Computed values

crystal  space group  case  experiment  theory  remark  V/N [A^3/atom]
Al8P5As3  #38  -  -  PET-OMat-S (machine-learned potential)  -  21.8
Mg2Ti2Ir2InAl  #115  -  -  MACE-MPA-0 (machine-learned potential)  -  16.1
MgTa3Fe8  #160  -  -  EAM (force field)  -  13.4
Se2I  #12  -  -  PET-OMat-S+D3(BJ) (machine-learned potential)  -  30.2
Sc2AgZn  #51  +0.5% (001) biaxial strain  -  PBEsol  -  18.8
Cu5Au5Sn2  #3  at p = 7.5 GPa  -  HSE06  -  15.2
Ni4CoAl5  #123  -  -  PBEsol  -  11.6
Cr  #225  -  volume 12.46 Å³/atom (diffraction)  r2SCAN  -  11.5
Au7In2Ga2  #12  -  -  r2SCAN  doubtful: it relaxed to a cell whose proportions differ from the given one's by over 8%  20.0
Ta8Ru  #139  -3% (100) biaxial strain  -  PBEsol  -  16.7
Hf6Co4Cu5Au  #38  -  -  r2SCAN  -  15.5
ZrBi  P213  -  ZrBi (Cmcm): volume 24.80 Å³/atom (293 K, diffraction)  r2SCAN  -  24.5
AuPdNiGa  #47  -  -  r2SCAN  -  14.2
Rh2Cu4Al9  #164  -  -  SevenNet-0 (machine-learned potential)  -  15.2
SrLaCu2Al12  #139  -  -  PBEsol  -  19.1
CaMg5As4  #164  +1% (0001) biaxial strain  -  LDA  -  21.6
HfNi4S4  I-42m  -  -  HSE06  -  16.4
CdHgZn2S4  #5  -  -  PBEsol  -  21.9
W3ZrS6Te2  #44  uniaxial strain ∥ [001]: -1%  -  rVV10  -  21.5
Pt5NiPdSi2  I-4m2  +1% biaxial strain in the (001) plane  -  r2SCAN  -  15.9
BaAl2ZrO6  #123  at p = 5 GPa  -  rigid-ion Morse (force field)  -  10.3
La2MnIr3P4  #115  -  -  HSE06  -  16.5
La2FeScSe6  #225  at p = 3 GPa  -  CHGNet 0.3.0 (machine-learned potential)  -  22.1
Sr4Zn8SnGeSi6  #121  at p = 5 GPa  -  r2SCAN  -  18.6